When Sr₂AuZn₂Sb₃ (P6₃/mmc) (at 0.5 GPa) is calculated with DFT (PBEsol), the shear modulus (VRH average) is 18.86 GPa, the VRH Young's modulus is 50.59 GPa, the single-crystal elastic constant C11 is 106.4 GPa, the single-crystal elastic constant C12 is 50.63 GPa, the single-crystal elastic constant C13 is 29.56 GPa and the single-crystal elastic constant C33 is 66.74 GPa. In the lab, C10H10Au2Cl2N2O2 (P-1) shows a volume of 12.81 Å³/atom (150 K, diffraction). When C₁₀H₁₀Au₂Cl₂N₂O₂ (P-1) is calculated with r²SCAN+rVV10, the volume per atom is 12.3 Å^3/atom. When ZrIr₂Si (Cmcm) (under biaxial strain of -2.25% in the (010) plane) is calculated with vdW-DF2, the electronic DOS in a window of about ±0.2 eV centered on the Fermi energy is 0.564 states/eV per atom. Measurements on unstrained LaSF (P4/nmm) find a volume of 19.09 Å³/atom (diffraction). We ran DFT (LDA) on LaSF (P4/nmm) (under biaxial strain of +0.5% in the (001) plane) and found that its volume per atom is 18.2 Å^3/atom. When In₅AlAs₂P₄ (P1) (under biaxial strain of -0.5% in the (010) plane) is calculated with DFT (r2SCAN), the hole conductivity effective mass (directional harmonic mean) is 0.220 m_0, the E_strained − E_unstrained is 0.478 meV/atom and the mean in-plane stress (negative in compression) is -0.582 GPa. We ran DFT (PBEsol) on Sr₃HfFe₂O₉ (P4/mmm) and found that its volume per atom is 11.9 Å^3/atom. We ran PBEsol+DMFT on TiZrSe₂Te₂ (C2/m) and found that its largest paramagnetic-state d-shell local moment at long times is 0.101 μ_B, its max. d-shell μ_inst is 1.510 μ_B and its quasiparticle mass enhancement is 1.094. We ran hybrid DFT (HSE06) on PbNb₆S₁₆ (Amm2) and found that its electronic DOS in a window of about ±0.4 eV centered on the Fermi energy is 0.178 states/eV per atom. We ran DFT (PBEsol) on HfMoW2Si4 (Pmmm) and found that its volume per atom is 14.8 Å^3/atom. We ran DFT (r2SCAN) on Al₇P₂As₃Sb₂ (R3m) and found that its CBM effective mass is 0.35 m_0. When C₅RuSe₅ (C2/c) is calculated with r²SCAN+rVV10+SOC, the hole conductivity effective mass (directional harmonic mean) is 1.065 m_0. We ran HSE06+D3 on C₅H₄N₂O₂ (P2₁/m) (remark: doubtful) and found that its hole conductivity effective mass (directional harmonic mean) is 6.656 m_0.